Simulation summary

Task: estimate the r²SCAN result for F₄GeO₃S (C2).
Answer: cell volume per atom 14 Å³/atom

Task: estimate the GGA-PBE result for GeO₅Pb₃ (P2₁).
Answer: cell volume per atom 18 Å³/atom
Experimentally, it has a volume of 16.69 Å³/atom (diffraction).

Q: What does r²SCAN give for Np2Zn17 (R-3m)?
A: The cell volume per atom is 16 Å³/atom.

Task: estimate the r²SCAN result for NaSiBO4 (I-4).
Answer: cell volume per atom 11 Å³/atom
Experimentally, NaSiBO4 (P63) has a volume of 10.25 Å³/atom (diffraction).